First-principles data

V₂ZrCN₂ (No. 156); GGA-PBE; DOS near EF (about ±0.2 eV) 0.619 states/eV per atom
yttrium orthoaluminate (No. 148); GGA-PBEsol; average volume per atom 11.2 Å3/atom [expt.: YAlO3 (P63/mmc): volume = 12.34 Å³/atom (diffraction)]
Ti₄C₃N (No. 166); TPSS; DOS near EF (about ±0.4 eV) 0.214 states/eV per atom
3R-gallium selenide, sheet, 3 ML; LDA; ionization potential 5.53 eV [expt.: GaSe (phase not stated): ionisation energy = 5.4 eV]
SnSSe (No. 164), sheet, 3 ML; PBE+D3(BJ); mean nearest-neighbour distance 2.642 Å; distance between the outermost atomic planes 14.91 Å; avg. interlayer spacing 5.916 Å
iron palladium (No. 166), (11-20) facet, 8.0 Å thick; LDA (remark: doubtful: it includes the strain energy of another functional's geometry); surface energy γ 2.23 J/m^2
FeB-type hafnium monosilicide, (001) facet, 13.0 Å thick; PW91 (remark: doubtful: it includes the strain energy of another functional's geometry); surface energy γ 2.30 J/m^2
MgBe₃O₄ (No. 121), gallium dopant on a magnesium site, substitution level 1/8; AM05 (remark: doubtful: it includes the strain energy of another functional's geometry); substitutional energy 4.36 eV
BiSbTe₃ (No. 160), titanium dopant on a bismuth site, substitution level 1/7; LDA; net spin magnetisation per cell 0.931 μ_B; maximum local spin moment 0.845 μ_B
Li₄OI₂ (No. 139), sheet, 3 ML; r²SCAN+rVV10; ionization potential 6.27 eV
anatase titanium dioxide (No. 141); HSEsol; calculated band gap Eg 3.54 eV [expt.: band gap = 3.3 eV (anatase, 298 K, stated as direct)]
Nb₃Ta₃CN₂ (No. 143); r²SCAN; average volume per atom 13.5 Å3/atom
SbTaSe₄ (No. 8), sheet, 1 monolayer; PBE+D3(BJ); cleavage energy 0.45 J/m^2
TiZr₂Se₆ (No. 12), lanthanum dopant on a zirconium site, substitution level 1/6; rev-vdW-DF2; DOS near EF (about ±0.4 eV) 0.258 states/eV per atom
monoclinic gallium oxide, (100) facet, 6.0 Å thick; HSE06@PBE; electron affinity χ 4.44 eV [expt.: electron affinity = 4 eV (single crystal, (100) face, photoemission spectroscopy)]
In₄Sb₂AsP (No. 111); LDA; maximum zone-centre vibrational frequency of the computational cell 286.7 1/cm; formation energy referenced to the P-43m phases of In₄As₃P and In₄Sb₃P 11.91 meV/atom
Cd₅ZnTe₆ (No. 157), neutral antisite zinc on the cadmium sublattice (site 2 of 2), 36-atom supercell, referenced to the pure elements; PET-OMat-S (machine-learned potential); formation energy E_f 0.09 eV
IGZO (No. 160), (11-20) facet, 8.3 Å thick; GGA-PBE (remark: doubtful: it includes the strain energy of another functional's geometry); surface energy γ 0.97 J/m^2
NbW2MoS8 (P-6m2), neutral W vacancy, 36-atom cell, from the pure elements; SevenNet-l3i5 (machine-learned potential) (remark: doubtful: it includes the strain energy of another functional's geometry); formation energy E_f 4.57 eV
SnGeBi4Te8 (C2/m), sheet, 1 layer; HSE06@PBE; electron affinity χ 4.07 eV
Zn₃SSe₂ (No. 156), (11-20) facet, 6.0 Å thick; GGA-PBE; mean nearest-neighbour distance 2.369 Å; vertical distance between the film's topmost and bottommost nuclei 4.383 Å; separation of the closest pair of atoms 2.281 Å
TiMoAl4 (C2/m); EAM (force field) (remark: doubtful: it relaxed to a cell whose proportions differ from the given one's by over 8%); bulk modulus K 56 GPa
PdPtSi₂ (No. 26), (010) facet, 6.1 Å thick; GGA-PBE; DOS near EF (about ±0.2 eV) 0.467 states/eV per atom
NiTaSi₂ (No. 31); GGA-PBE; DOS near EF (about ±0.2 eV) 0.531 states/eV per atom